Computed values

We ran vdW-DF-cx on Pt2ZnCu5 in I4/mmm, tetragonal and found that its density of states within about 0.2 eV of the Fermi level is 0.228 states/eV per atom.
We ran DFT-r2SCAN on Sc3SeP2 in Immm, orthorhombic (remark: without LO-TO splitting) and found that its highest zone-center phonon frequency is 334 cm⁻¹.
When NbMoS3Se in P3m1 (+0.75% uniaxial strain along [11-20]) is calculated with HSE06+D3(BJ), the volume is 17.9 Å³ per atom.
When ScSb3Se4TeS in Pm, monoclinic is calculated with r²SCAN-L, the mean electron effective mass is 0.48 electron masses.
When ordered Mg0.2Hg0.4Cd0.4S in Imm2, orthorhombic is calculated with DFT-r2SCAN, the volume is 25.1 Å³ per atom.
We ran DFT-PBEsol on YZrBi in I4/mmm, tetragonal and found that its density of states within about 0.2 eV of the Fermi level is 0.933 states/eV per atom, its shear modulus (Hill average) is 38.75 GPa, its Young's modulus (Hill average) is 100.2 GPa, its elastic constant C11 is 111.6 GPa, its elastic constant C12 is 74.75 GPa and its elastic constant C13 is 49.15 GPa.
We ran MACE-MPA-0 (machine-learned potential) on KS8 in I-4m2, tetragonal and found that its formation energy is -0.19 eV per atom.
We ran DSH on TaAsO5 in P4/nmm, tetragonal (uniaxial strain ∥ [110]: -3.6%, transverse dimensions constant) and found that its theoretical smallest direct gap is 7.588 eV.
We ran DFT-r2SCAN on CaLu2SbN in P4/mmm, tetragonal and found that its density is 8.364 g/cm³, its mean distance to the nearest neighbour is 2.527 Å, its lattice constant a is 4.614 Å, its lattice constant c is 4.903 Å and its mean distance from the Lu site to its 2 nearest neighbours is 2.307 Å.
We ran DFT-HSE06 on PbZn4Se2Te3 in R3m, rhombohedral and found that its theoretical band gap is 1.12 eV.
We ran DFT-HSE06 on strontium aluminum tantalate in Fm-3m, cubic (in the Ba2AlTaO6 lattice) and found that its theoretical smallest direct gap is 5.113 eV.
When IrCu in R-3m, rhombohedral is calculated with DFT-PBEsol, the bulk modulus is 271 GPa.
When Ti6Nb2VZn3 in Cmmm, orthorhombic (biaxial ε∥ = -1.2%, (001) plane) is calculated with DFT-r2SCAN, the lattice constant a is 4.489 Å, the lattice constant b is 13.50 Å, the lattice constant c is 6.311 Å, the density is 6.253 g/cm³, the mean distance to the nearest neighbour is 2.713 Å and the shortest distance from V to its first shell of neighbours is 2.694 Å.
When In5AlP4As2 in P3m1 (+1.6% biaxial strain in the (0001) plane) is calculated with PET-MAD-S 1.6 (machine-learned potential) (remark: without LO-TO splitting), the highest zone-center phonon frequency is 418 cm⁻¹.
We ran PET-OMat-S (machine-learned potential) on Ba2SrRe2O8 in R-3m, rhombohedral (remark: not the ground state) and found that its volume is 17.4 Å³ per atom.
We ran DFT-HSE06 on stannite-type copper zinc germanium sulfide (biaxial ε∥ = -1.5%, (001) plane) and found that its strain normal to the (001) plane is 1.759 %.
When W2VSi2 in P4/mbm, tetragonal is calculated with AM05+SOC, the density of states within about 0.2 eV of the Fermi level is 0.809 states/eV per atom.
We ran DFT-PBEsol on TiNi3 in Fmmm, orthorhombic and found that its volume is 11.3 Å³ per atom. Experiment gives TiNi3 (P63/mmc) a volume of 11.67 Å³/atom (diffraction).
When SbSeO in I4/mmm, tetragonal (in the SbSO lattice) is calculated with DFT-PBEsol (remark: without LO-TO splitting), the highest zone-center phonon frequency is 408 cm⁻¹.
When MgCdS2 in Pc is calculated with r²SCAN+D4, the mean electronic relative permittivity is 4.835 and the long-wavelength refractive index (mean over directions) is 2.199.
We ran DFT-PBEsol on SnSb in R3m (on the lattice of BiSb) (remark: without LO-TO splitting) and found that its highest zone-center phonon frequency is 70 cm⁻¹.
We ran DFT-HSE06 on CdSnSb2 in I-42d (+2.4% biaxial strain in the (100) plane) and found that its theoretical band gap is 0.00 eV.
When MnFe3 in Pm-3n, cubic is calculated with DFT-r2SCAN, the volume is 12.5 Å³ per atom.
When At2I in C2, monoclinic is calculated with r²SCAN+D3(BJ), the formation energy is -0.42 eV per atom.